First-principles data

According to HSE06, the BaZn2Bi2(10-11) surface in P-3m1, #164 (t_film = 7.2 Å) has a calculated band gap of 0.6 eV.
According to HSE06, the (001) surface of Au3Ag4In2 in C2/m (8.2 Å film) has a calculated band gap of 0.0 eV.
At the r2SCAN level, Ti3Ga2O in P4_132, #213 shows a heat of formation of -1.3 eV per atom.
Experimentally, Fe (Im-3m) has a volume of 11.78 Å³/atom (diffraction). At the r2SCAN level, Fe in R-3m, #166 shows a volume of 10 Å^3/atom.
According to r2SCAN, CsHg in P-1, #2 has a heat of formation of -0.3 eV per atom.
At the r2SCAN level, the TiZn6(0001) surface in R-3m, #166 (t_film = 6.9 Å) shows a surface energy of 1.2 J/m².
At the r2SCAN+D3(BJ)-ATM level, substitutional Ir on the Pt site (IrPt) (next to 12 Pt) in RhPt4 in R-3m, #166 (1 of 28 replaced) shows an electronic DOS in a window of about ±0.4 eV centered on the Fermi energy of 1.475 states/eV per atom.
According to HSE06, the ordered W0.25Mo0.75C(100) surface in Pmn2_1, #31 (t_film = 5.8 Å) has an electronic DOS in a window of about ±0.2 eV centered on the Fermi energy of 0.411 states/eV per atom.
At the PBEsol+SOC level, a (001) film of NiAu (ca. 14 Å thick, outermost gold exchanged for palladium) shows a magnetization M of 0.4 μB per atom.
According to sX-LDA, the GaAlBAs3(010) surface in Cm, #8 (t_film = 7.5 Å) has a calculated band gap of 1.1 eV.
In experiments on Pt2Sn3 (P63/mmc), a = 4.34, c = 12.96 Å (D5_b (Pt2Sn3 type)). According to r2SCAN, Pt2Sn3 in P6_3/mmc, #194 has a unit-cell edge length a of 4.368 angstrom and a unit cell dimension c of 13.07 angstrom.
At the r2SCAN+SOC level, the Ag7Al(100) surface in I4/mmm, #139 (t_film = 8.1 Å) shows a calculated band gap of 0.0 eV.